spinel CoCr2O4 (Fd-3m): calculated and measured properties

Highest zone-center phonon (calculated without LO-TO splitting). Calculations give 664 cm⁻¹ with PBEsol+U and 686 cm⁻¹ with r²SCAN+U. Experiment gives 687.6 cm⁻¹ (single crystal, 300 K, Raman) and 688 cm⁻¹ (at 300 K, by Raman spectroscopy).

Density. Calculations give 5.25 g/cm³ with r²SCANh, 5.22 g/cm³ with r²SCAN+U+rVV10, 5.297 g/cm³ with GGA-PBEsol, 5.18 g/cm³ with r²SCAN+U, 5.29 g/cm³ with r²SCAN+rVV10, 5.24 g/cm³ with r²SCAN, 5.17 g/cm³ with GGA-PBE and 5.22 g/cm³ with HSE. Measurements give 5.14 g/cm³ (298 K), 5.2 g/cm³ (spinel, X-ray density) and 5.26 g/cm³ (spinel, X-ray density).